- monoclinic Ge6S2SeSn4Te7 (Pm): r²SCAN median energy of the optical transitions 1.652 eV
- rhombohedral Cd2HgO3(10-10) surface (R-3m), 3.9 Å thick film: SevenNet-l3i5 (machine-learned potential) surface energy 0.79 J/m²
- monoclinic strontium pyrotantalate(110) surface (C2/m), 5.6 Å thick film: vdW-DF3-opt1 (remark: doubtful: it includes the strain energy of another functional's geometry) surface energy 0.79 J/m²
- monoclinic C7HfNb2Ta4 (C2/m), neutral Ta_Nb center, 28-atom simulation cell: r²SCAN density of states within about 0.4 eV of the Fermi level 0.292 states/eV per atom
- monoclinic FSeZn(100) surface (C2), 17.0 Å thick film: DFT-LDA ionization potential 5.90 eV
- La2MnIr4As3 (C222): GGA-PBEsol (remark: not the ground state; doubtful: it relaxed to a cell whose proportions differ from the given one's by over 8%) density of states within about 0.4 eV of the Fermi level 0.581 states/eV per atom, spin polarisation near the Fermi level 3.98 %, largest spin moment on one atom 2.223 μB
- Co3PdNi (R3m), (11-20) surface, 7.6 Å film: r²SCAN (remark: doubtful: it includes the strain energy of another functional's geometry) surface energy 1.99 J/m²
- TiTa2Ru4Al (R-3m): HISS calculated band gap 0.00 eV
- tetragonal PdSn4 (P4/nbm): rev-vdW-DF2 (remark: doubtful: it includes the strain energy of another functional's geometry) formation energy -0.15 eV per atom [expt.: PdSn4 (Ccce): formation enthalpy = -135 kJ/mol, or -0.2798 eV/atom]
- PbTiO3 (C2/m), (010) surface, 3.8 Å film: SevenNet-0 (machine-learned potential) surface energy 0.23 J/m²
- monoclinic Al8CuRh2 (C2/m), Si_Al center (13-fold site), 1-in-24 replacement: DFT-LDA density of states within about 0.4 eV of the Fermi level 0.276 states/eV per atom
- Eu2O2S (P-3m1), (11-20) surface, 5.8 Å film: HISS (remark: doubtful: differences from other cells or methods may come from unequal k-meshes, smearings or other settings) largest spin moment on one atom 5.945 μB
- orthorhombic InNi2Sn (Pmm2), neutral Sn_In center (next to 1 In, 6 Ni and 2 Sn), 24-atom simulation cell: HSE density of states within about 0.4 eV of the Fermi level 0.346 states/eV per atom
- 15R-zinc monosulfide, Nb_Zn center (site 4 of 5), doped with 6.67% niobium: PBEsol+DMFT largest lasting moment of a d shell in the paramagnet 2.581 μB, largest instantaneous moment of a d shell 2.794 μB
- tetragonal AlFe2Ta (P4/mmm), neutral Ta_Al center, 32-atom simulation cell: GGA-PBEsol (remark: doubtful) net spin moment of the cell 0.305 μB, largest spin moment on one atom 0.029 μB
- tetragonal MoTa2Zn (P4/mmm): HSE density of states within about 0.4 eV of the Fermi level 0.325 states/eV per atom
- HfNi2Si2 (I4/mmm), Sn substituting for Si, 1 in 10: DFT-LDA density of states within about 0.4 eV of the Fermi level 0.552 states/eV per atom
- monoclinic pentavanadium octasulfide (C2/m): AM05 density of states within about 0.4 eV of the Fermi level 0.810 states/eV per atom, spin polarisation near the Fermi level 11.11 %, largest spin moment on one atom 1.641 μB [expt.: ordered moment = 1.5 μB (for V, neutron diffraction)]
- monoclinic Cd8S3Se3Te2 (Pm), neutral S_Te center (site 2 of 2), 32-atom simulation cell: HSE mean outward shift of the defect site's first shell of neighbours -0.218 Å, largest shift of a host atom 0.233 Å
- IrCuAl2 (Cmme), Ge substituting for Al (14-fold site), 1 in 24: SOGGA11 (remark: doubtful: it includes the strain energy of another functional's geometry) substitution energy 1.72 eV
- tetragonal Cu2FePt (I-4m2), Ag_Pt center, 1-in-8 replacement: MACE-MPA-0 (machine-learned potential) substitution energy 1.39 eV
- monoclinic Ag3Al(001) surface (C2/c), 11.7 Å thick film: mBEEF (remark: doubtful: it includes the strain energy of another functional's geometry) surface energy 0.79 J/m²
- tetragonal O4PtSn (I41md), F_O center (next to 1 Pt and 2 Sn), 1-in-16 replacement: WC net spin moment of the cell 1 μB, largest spin moment on one atom 0.540 μB
- tetragonal FeIn8La2 (P4/mmm), Y_La center, 1-in-8 replacement: GGA-PBEsol (remark: not the ground state) density of states within about 0.4 eV of the Fermi level 0.621 states/eV per atom, spin polarisation near the Fermi level -31.19 %, net spin moment of the cell 5.202 μB, largest spin moment on one atom 1.605 μB
- orthorhombic AgCu3Hf2In4Mg4Zr2 (Cmm2): r²SCAN density 7.547 g/cm³, mean distance to the nearest neighbour 2.882 Å, lattice constant a 9.543 Å, lattice constant b 9.549 Å, lattice constant c 6.734 Å, mean distance from Hf to its 14 nearest neighbours 3.098 Å
- CsNa2TaSeS3 (Cm): HSE energy of mixing from CsNa2TaS4 and CsNa2TaSe4 in the I-42m structure -0.672 meV/atom
- tetragonal Hf2Ti5Zn10Zr3 (I4mm): r²SCAN volume 16.7 Å³ per atom
- monoclinic C3Si2Ti (Cm), Bi_Si center (site 1 of 4), 1-in-16 replacement: r²SCAN lattice constant a 16.76 Å, lattice constant b 3.189 Å, lattice constant c 5.165 Å, mean distance from the doped site to its 4 nearest neighbours 2.214 Å, change in volume per atom 2.624 %
- orthorhombic FeIr4Ru (Pmmm): TASK net magnetic moment 0.48 μB per atom
- tetragonal Ag5Pt4 (I4/mmm), neutral Ag_Pt center, 27-atom simulation cell: r2SCAN+SOC density of states within about 0.4 eV of the Fermi level 0.537 states/eV per atom
- tetragonal Ni2PdS4 (I41/amd): HSE density of states within about 0.4 eV of the Fermi level 0.371 states/eV per atom
- Na2AuSn3 (P63/mmc), neutral Au-on-Na antisite (6-fold site), 24-atom cell, from the pure elements: GGA-PBEsol formation energy 1.21 eV